crystal	symmetry	case	theory	remark	average volume per atom [Å³ per atom]	expt.
Sr	Im-3m	-	PBEsol	-	51.0	Sr (Fm-3m): volume = 56.32 Å³/atom (diffraction)
orthorhombic NiPtCoMn	Pmmm	-	PBE	-	12.7	-
cubic SnSi3Ge4	P-43m	+1% biaxial strain parallel to (001)	GFN1-xTB (tight binding)	-	24.3	-
InGa2SbAs2	P3m1	-	LDA	-	26.0	-
orthorhombic Ti2ZrBa3O9	Pmm2	at 2.5 gigapascals	rigid-ion Morse (force field)	doubtful	13.3	-
t-zirconia	-	+1% biaxial strain parallel to (110)	PET-OMAD-S (machine-learned potential)	-	11.3	unstrained ZrO2 (P42/nmc): volume = 11.13 Å³/atom (diffraction)
schafarzikite (FeSb2O4)	-	-	PBE+U	-	16.7	volume = 15.58 Å³/atom (diffraction)
tetragonal Al2GaInN4	P-42m	+0.5% biaxial strain parallel to (001)	PET-OMAD-S (machine-learned potential)	-	11.9	-
orthorhombic VNbN2	Pmm2	-	r2SCAN	-	9.7	-
SnSi5Ge6	P-4m2	-	GFN1-xTB (tight binding)	-	23.8	-
tetragonal Sn2CaBaO6	P4mm	-	MACE-MPA-0 (machine-learned potential)	-	14.2	-
CsCl-type MnV	-	-	PBEsol	-	11.4	volume = 12.19 Å³/atom (diffraction)
rhombohedral BAlAsBi	R3m	-	PBEsol	-	21.8	-
trigonal CeLaO3	P3m1	+1.6% biaxial strain parallel to (0001)	CHGNet 0.3.0 (machine-learned potential)	-	16.2	-
gamma-gallium selenide	-	+1.5% biaxial strain parallel to (0001)	MACE-MPA-0+D3(BJ) (machine-learned potential)	-	25.1	unstrained GaSe (P63/mmc): volume = 24.13 Å³/atom (diffraction)
trigonal Cd3HgS2Se2	P3m1	+2% biaxial strain parallel to (0001)	Stillinger-Weber (force field)	-	27.0	-
hexagonal PtHf3	P63/mmc	-	LDA	-	18.6	-
CuBiPCl	R3m	at 1 GPa	PBE	-	26.1	-
orthorhombic NbW2TiSi4	Pmm2	-1% [010] uniaxial strain	rev-vdW-DF2	-	15.1	-
SiGe	Imm2	-	PBE+SOC	-	22.1	-
rhombohedral potassium niobate	-	-	SCAN	-	13.2	KNbO3 (P4mm): volume = 12.98 Å³/atom (diffraction)
BiSbSeTe2	C2/m	+3% biaxial strain in the (100) plane	PBE+D3(BJ)	-	31.4	-
Ge2Ga2Se5	P-3m1	-	rev-vdW-DF2	-	22.2	-
RbGaCuN2	P-4m2	-	SevenNet-0 (machine-learned potential)	-	17.3	-